Calculations on F₈HgMg₃ (Pmmm) with SevenNet-l3i5+D3(BJ) (machine-learned potential) yield a volume per atom of 12.7 Å³ per atom.
Calculations on alpha-nickel sulphide (under biaxial strain of -2.4% in the (0001) plane) with LDA yield a volume per atom of 12.2 Å³ per atom. Measurements on unstrained NiS (P63/mmc) find a volume of 13.71 Å³/atom (300 K, diffraction).
Calculations on zinc-blende ZnSe (F-43m) (+1% biaxial strain in the (001) plane) with Stillinger-Weber (force field) yield a volume per atom of 23.0 Å³ per atom. In experiments on unstrained ZnSe (F-43m), the volume is 22.55 Å³/atom (diffraction).
Calculations on body-centered cubic elemental potassium with PET-OMat-S (machine-learned potential) yield a volume per atom of 72.9 Å³ per atom. Measurements on it find a volume of 71.77 Å³/atom (66 K, diffraction).
Calculations on AlInSb₂ (Pmn2₁) (under biaxial strain of +1.5% in the (100) plane) with SevenNet-l3i5 (machine-learned potential) yield a volume per atom of 33.7 Å³ per atom.
Calculations on rock salt lithium chloride (under 6 GPa pressure) with CHGNet 0.3.0+D3(BJ) (machine-learned potential) yield a volume per atom of 14.2 Å³ per atom. Measurements on LiCl (Fm-3m) at ambient pressure find a volume of 17.00 Å³/atom (diffraction).
With LDA, we obtain for silver antimony diselenide (R3̄m) a volume per atom of 22.4 Å³ per atom.
Calculations on BBe₂F₂O₃Rb (R32) with PET-OMat-S+D3(BJ) (machine-learned potential) yield a volume per atom of 12.6 Å³ per atom. Experimentally, BBe2F2O3Rb (R32) has a volume of 12.53 Å³/atom (293 K, diffraction).
Calculations on rock salt lead monoselenide (initial space group R3m) with r2SCAN+rVV10+SOC yield a volume per atom of 28.7 Å³ per atom. Experiment gives it a volume of 28.45 Å³/atom (120 K, diffraction).
With GGA-PBE, we obtain for SSeSn₂ (R3̄m) a volume per atom of 26.4 Å³ per atom.
With GGA-PBE, we obtain for Al₂Ga₂O₈Si (C2/m) (under biaxial strain of +0.8% in the (001) plane) a volume per atom of 10.3 Å³ per atom.
With GGA-PBEsol, we obtain for Nb2S5 (I4/mmm) (at 7.5 GPa) a volume per atom of 23.3 Å³ per atom.